Calculated properties

1. Sc₂Co₃Si(101̄0) surface in P6₃/mmc, No. 194, 4.3 Å film: PBEsol+DMFT calculated electronic band gap 0.00 eV
2. Mg₂PdAl in P6₃/mmc, No. 194: HSE06 hybrid DFT calculated electronic band gap 0.00 eV
3. FeSn (iron monostannide) in Cmmm, No. 65: HSE06 hybrid DFT calculated electronic band gap 0.00 eV; vs experimental value: FeSn (P6/mmm): band gap = 0 eV (metallic, no gap)
4. CaYCuTe₃ in P2₁/m, No. 11: HSE12s calculated electronic band gap 1.19 eV
5. Nb3IrPt2 in P4/mmm, (110) surface, 7.9 Å film: HISS calculated electronic band gap 0.00 eV
6. Ba₂AgO₄(001) surface in I4/mmm, No. 139, 19.3 Å film: HSE12s calculated electronic band gap 0.00 eV
7. PdAl₂ in Fm3̄m, No. 225: HSE06 hybrid DFT calculated electronic band gap 0.00 eV
8. RuCrP₂(010) surface in Pmc2₁, No. 26, 12.2 Å film: HSE06 hybrid DFT calculated electronic band gap 0.00 eV
9. TaNbW4Mo10 in P4/mmm: r2SCAN meta-GGA calculated electronic band gap 0.00 eV
10. LaSbP₂(010) surface in Cm, No. 8, 11.9 Å film: HSE06 hybrid DFT (remark: doubtful: the cells may differ in a second way, such as a distortion that only some of them made, so their differences needn't come from the stated change) calculated electronic band gap 0.39 eV
11. CsTlO₂(112̄0) surface in R3̄m, No. 166, 7.1 Å film: HSE06 hybrid DFT calculated electronic band gap 2.98 eV
12. TaMoSe₄ in Pm, No. 6, two-dimensional crystal, 3 layers: HSE12s calculated electronic band gap 0.00 eV
13. GeO₂ (germanium dioxide) in C2/m, No. 12, (110) surface, 11.3 Å film: SCAN+rVV10 calculated electronic band gap 2.17 eV; vs experimental value: bulk GeO2 (rutile, P42/mnm): band gap = 4.68 eV (10 K, optical absorption)
14. Sc₂GeS(101̄0) surface in R3̄m, No. 166, 4.3 Å film: HISS+SOC calculated electronic band gap 0.00 eV
15. Ru₆Co₈CuAg in P1, No. 1: DFT (PBEsol) calculated electronic band gap 0.00 eV
16. ScGeTaO₆(100) surface in P4₂nm, No. 102, 4.6 Å film: HSEsol calculated electronic band gap 5.35 eV
17. La₂Pd₆B(0001) surface in R3̄m, No. 166, 10.3 Å film: HSE06 hybrid DFT calculated electronic band gap 0.00 eV
18. Mg₃STe₂ in Imm2, No. 44: B1WC calculated electronic band gap 2.82 eV
19. L12 NbIr₃(311) surface, 7.0 Å film: BLYP calculated electronic band gap 0.00 eV
20. LiMgInO3 in Imm2, (010) surface, 8.6 Å film: DFT (PBEsol) calculated electronic band gap 2.27 eV
21. Ti₄MoWP₄ in P4/m, No. 83: HSE06 hybrid DFT calculated electronic band gap 0.00 eV
22. Sc₅ZrIn₄ in P4/mmm, No. 123: HSE12s calculated electronic band gap 0.00 eV
23. K2PbSSe in P21/m: HSE06 hybrid DFT calculated electronic band gap 1.73 eV
24. HfZrAg(110) surface in I4mm, No. 107, 6.8 Å film: rev-vdW-DF2 calculated electronic band gap 0.00 eV